crystal & space group & case & functional & remark & result & measured \\
\hline
SrP & C2/m & - & GGA-PBEsol & - & volume 30 Å³ per atom & SrP (P-62m): volume = 28.14 Å³/atom (diffraction) \\
TaTi2SiC4 & P3m1 & - & PET-OMat-S (machine-learned potential) & - & volume 13 Å³ per atom & - \\
Au$_{4}$H$_{4}$SeS$_{3}$ & Cm & (100) in-plane biaxial strain of -0.8% & HSE06+D3(BJ) & - & computed smallest direct gap 2.325 eV & - \\
KYS$_{2}$ & R$\bar{3}$m & - & GGA-PBEsol & - & lowest optical phonon at the zone centre (negative if imaginary) 106.3 cm⁻¹; mean electronic relative permittivity 5.011; long-wavelength refractive index (mean over directions) 2.238; birefringence (extraordinary less ordinary index) -0.300 & - \\
LiFeSn$_{2}$O$_{6}$ & R3 & - & r²SCAN & not the ground state & volume 11 Å³ per atom & - \\
Ca2TiO4 & Pbam & - & r²SCAN & - & density 3.768 g/cm³; mean distance to the nearest neighbour 2.066 Å; lattice constant a 5.664 Å; lattice constant b 9.486 Å; lattice constant c 3.150 Å; mean distance from the Ti site to its 6 nearest neighbours 2.006 Å & - \\
YGaH6 & R-3m & - & GGA-PBEsol & - & volume 8 Å³ per atom & - \\
ordered ZnSe$_{0.5}$S$_{0.25}$Te$_{0.25}$ & Pm & - & PET-OMat-S (machine-learned potential) & - & volume 24 Å³ per atom & - \\
CsLiS & R$\bar{3}$m & - & GGA-PBEsol & - & formation energy -1.1 eV per atom & - \\
Cs$_{4}$Cu$_{3}$Ag & Pmm2 & - & GGA-PBEsol & - & computed band gap 0.0 eV & - \\
Mn$_{2}$Ni$_{3}$Ag & P4/mmm & - & PET-OMat-S (machine-learned potential) & - & volume 13 Å³ per atom & - \\
CsZnTlF$_{4}$ & I4mm & ε_[001] = +3%, uniaxial & SevenNet-0 (machine-learned potential) & - & volume 20 Å³ per atom & - \\
In$_{2}$AsPSe$_{8}$ & P1 & - & rVV10 & - & bulk modulus 24 GPa & - \\
ordered InP$_{0.8}$Sb$_{0.2}$ & I$\bar{4}$ & lattice parameters set to In$_{5}$As$_{4}$Sb values & GFN1-xTB (tight binding) & without LO-TO splitting & highest zone-center phonon frequency 313 cm⁻¹ & - \\
CsRbSiH$_{6}$ & F$\bar{4}$3m & - & LDA & - & bulk modulus 23 GPa & - \\
CoAuBi$_{3}$ & P2$_{1}$/m & - & HSE & - & volume 24 Å³ per atom & - \\
zinc-blende CdO & - & at 6 GPa & TPSSh & - & computed smallest direct gap 0.460 eV & CdO (rock salt, Fm-3m) at ambient pressure: smallest direct gap = 2.3 eV \\
ZnHfO3 & R3c & on the lattice of ZnTiO3 & r²SCAN & - & mean distance to the nearest neighbour 1.939 Å; mean distance from the Hf site to its 3 nearest neighbours 1.978 Å & - \\
NiCu$_{2}$Zn & Fm$\bar{3}$m & - & HISS & - & lowest optical phonon at the zone centre (negative if imaginary) 169.9 cm⁻¹ & - \\
Mg4MnSe2Te3 & Imm2 & - & HSEsol & not the ground state & computed band gap 2.4 eV & - \\
Rb$_{2}$CaF$_{4}$ & I4/mmm & - & GGA-PBEsol & without LO-TO splitting & highest zone-center phonon frequency 422 cm⁻¹ & - \\
Cd$_{4}$Zn$_{2}$SeS$_{3}$Te$_{2}$ & C2 & (001) in-plane biaxial strain of -3% & GGA-PBEsol & - & lowest optical phonon at the zone centre (negative if imaginary) 30.86 cm⁻¹ & - \\
Ta$_{2}$CrMn & P4/mmm & - & GGA-PBEsol & - & bulk modulus 248 GPa & - \\
Ba$_{2}$Er$_{2}$O$_{5}$ & C2/m & (010) in-plane biaxial strain of +0.75% & GGA-PBEsol & - & volume 17 Å³ per atom & - \\
GaCl & C2/m & +3.6% shear deformation between [100] and [010] & r2SCAN+D3(BJ) & - & computed band gap 0.8 eV & - \\
Cd$_{6}$Ga$_{2}$N & Fm$\bar{3}$m & lattice parameters set to Mg$_{6}$Ga$_{2}$N values & GGA-PBEsol & - & density of states within about 0.2 eV of the Fermi level 0.339 states/eV per atom & - \\
ordered Cs$_{0.5}$K$_{0.5}$HBr$_{2}$ & I422 & lattice parameters set to CsKH$_{2}$Cl$_{4}$ values & HSE & - & lowest optical phonon at the zone centre (negative if imaginary) 17.83 cm⁻¹ & - \\
Cs$_{2}$Al$_{2}$As$_{2}$S & C2/m & at 4 GPa & HSE & - & lattice constant a 12.92 Å; lattice constant b 3.965 Å; lattice constant c 8.555 Å; density 4.472 g/cm³; mean distance to the nearest neighbour 2.613 Å; shortest distance from As to its first shell of neighbours 2.459 Å & - \\
Mg$_{2}$SnO$_{4}$ & C2/m & - & N12 & - & computed smallest direct gap 2.996 eV & - \\
Cu2ZnSiS2Se2 & Fmm2 & at 2 GPa & GGA-PBEsol & - & volume 19 Å³ per atom & - \\
Ba$_{2}$Pb$_{3}$SnS$_{6}$ & C2 & - & r²SCAN & doubtful & hole mass (harmonic mean over directions) 0.488 m_e & - \\
La$_{3}$In$_{2}$Al & P$\bar{3}$m1 & - & r²SCAN & - & formation energy -0.5 eV per atom & - \\